According to PET-OMAD-S (machine-learned potential), ScHfZn2 [Fm-3m] has an arithmetic mean of the Voigt and Reuss shear moduli of 45.38 GPa, an E_VRH of 117.7 GPa, an elastic stiffness coefficient c11 of 125.2 GPa, an elastic stiffness coefficient c12 of 81.90 GPa, an elastic stiffness coefficient c44 of 74.15 GPa and a polycrystalline Poisson's ratio ν (Hill average) of 0.296. At the PET-OMat-S (machine-learned potential) level, Cs2Ca2AsSb [P4mm, No. 99] shows an arithmetic mean of the Voigt and Reuss shear moduli of 9.53 GPa, an E_VRH of 24.06 GPa, an elastic stiffness coefficient c11 of 36.47 GPa, an elastic stiffness coefficient c12 of 6.18 GPa, an elastic stiffness coefficient c13 of 10.54 GPa and an elastic stiffness coefficient c33 of 25.23 GPa. According to EAM (force field), TiMo11 [Cmmm] has an arithmetic mean of the Voigt and Reuss shear moduli of 116.2 GPa, an E_VRH of 300.8 GPa, a polycrystalline Poisson's ratio ν (Hill average) of 0.295, an isotropic aggregate V_P of 6.417 km s⁻¹, a S-wave velocity of the polycrystalline material of 3.462 km s⁻¹ and a θ_D from the mean sound velocity of 458.9 K. According to r²SCAN, chalcopyrite CuInS2 [I-42d] has an arithmetic mean of the Voigt and Reuss shear moduli of 27.24 GPa, an E_VRH of 72.75 GPa, an elastic stiffness coefficient c11 of 94.20 GPa, an elastic stiffness coefficient c12 of 62.32 GPa, an elastic stiffness coefficient c13 of 63.34 GPa and an elastic stiffness coefficient c33 of 96.04 GPa. At the PET-OMat-S (machine-learned potential) level, MgAgCuIn [F-43m, No. 216] shows an arithmetic mean of the Voigt and Reuss shear moduli of 18.29 GPa, an E_VRH of 50.80 GPa, an elastic stiffness coefficient c11 of 80.94 GPa, an elastic stiffness coefficient c12 of 73.81 GPa, an elastic stiffness coefficient c44 of 45.31 GPa and a polycrystalline Poisson's ratio ν (Hill average) of 0.389. According to SevenNet-l3i5 (machine-learned potential), Cu4Al2InGaO8 [C2/m, No. 12] has an arithmetic mean of the Voigt and Reuss shear moduli of 58.07 GPa, an E_VRH of 154.9 GPa, a frequency of the highest optical mode at Γ in the computed cell of 713.4 cm⁻¹, a Cu2AlGaO4–Cu2AlInO4 mixing energy (P2/m endmembers as reference) of 14.04 meV per atom, a polycrystalline Poisson's ratio ν (Hill average) of 0.334 and an isotropic aggregate V_P of 6.439 km s⁻¹. At the GGA-PBEsol level, BiAl2BO6 [C2] shows an arithmetic mean of the Voigt and Reuss shear moduli of 44.05 GPa, an E_VRH of 113.9 GPa, a frequency of the highest optical mode at Γ in the computed cell of 947.6 cm⁻¹, a polycrystalline Poisson's ratio ν (Hill average) of 0.293, an isotropic aggregate V_P of 5.417 km s⁻¹ and a S-wave velocity of the polycrystalline material of 2.931 km s⁻¹. At the HSE level, YAP (yttrium orthoaluminate) shows an arithmetic mean of the Voigt and Reuss shear moduli of 125.3 GPa, an E_VRH of 313.6 GPa, a polycrystalline Poisson's ratio ν (Hill average) of 0.251, an isotropic aggregate V_P of 8.376 km s⁻¹, a S-wave velocity of the polycrystalline material of 4.830 km s⁻¹ and a θ_D from the mean sound velocity of 737.9 K. In experiments on it, the longitudinal speed of sound is 8.127 km/s (isotropic value from measured K) and the transverse speed of sound is 4.57 km/s (perovskite structure, polycrystal).